As measured, NiCl2 (R-3m) has an ordered moment of 2.11 μB (for Ni). revTPSS gives CdCl2-type NiCl₂ (R3̄m) (remark: it relaxed far from the starting structure) a μ_spin(Ni) of 1.53 Bohr magnetons.